Simulation summary

According to rVV10, A15 Nb3Ir has an average volume per atom of 17.6 Å^3/atom. Experimentally, it has a volume of 16.92 Å³/atom (diffraction).
At the PBE+D3 level, Rb4Ge(P2Se6)2 (No. 29) shows an average volume per atom of 29.3 Å^3/atom. In experiments on Rb4Ge(P2Se6)2 (Pca21), the volume is 30.18 Å³/atom (293 K, diffraction).
At the HSEsol level, L21 Ni2NbSn shows an average volume per atom of 14.0 Å^3/atom. When Ni2NbSn (Fm-3m) is measured, the volume is 14.58 Å³/atom (diffraction).
According to r²SCAN0, PrPt (No. 62) has an average volume per atom of 24.5 Å^3/atom.
According to OFR2, β-GeS2 (P21/c) has an average volume per atom of 27.2 Å^3/atom. As measured, GeS2 (P21/c) has a volume of 25.78 Å³/atom (diffraction).
According to BEEF-vdW, rubidium hexafluorozirconate (No. 164) has an average volume per atom of 19.2 Å^3/atom. When it is measured, the volume is 17.60 Å³/atom (diffraction).
At the vdW-DF-cx level, zinc indium telluride (No. 82) shows an average volume per atom of 33.0 Å^3/atom.
According to vdW-DF2, FeSi-type RuGe has an average volume per atom of 16.3 Å^3/atom.
According to vdW-DF2, gamma'-molybdenum monocarbide has an average volume per atom of 11.2 Å^3/atom.
According to DFT (LDA), rock-salt ThC (Fm-3m) has an average volume per atom of 18.2 Å^3/atom.
At the r²SCANh level, BaAg2SnS4 (No. 23) shows an average volume per atom of 25.4 Å^3/atom. When BaAg2SnS4 (I222) is measured, the volume is 24.78 Å³/atom (diffraction).
At the rev-vdW-DF2 level, titanium oxybromide (No. 59) shows an average volume per atom of 17.9 Å^3/atom. Experimentally, it has a volume of 18.77 Å³/atom (diffraction).
According to optB86b-vdW, hcp erbium metal has an average volume per atom of 29.6 Å^3/atom. Experiment gives it a volume of 30.64 Å³/atom (diffraction).
At the OFR2 level, Heusler Ru2TiSi shows an average volume per atom of 13.1 Å^3/atom.
At the optB86b-vdW level, ScNi (No. 221) shows an average volume per atom of 15.4 Å^3/atom. When it is measured, the volume is 15.94 Å³/atom (diffraction).
At the optB88-vdW level, jeppeite (potassium hexatitanate) (No. 12) shows an average volume per atom of 12.8 Å^3/atom. In the lab, it shows a volume of 12.73 Å³/atom (diffraction).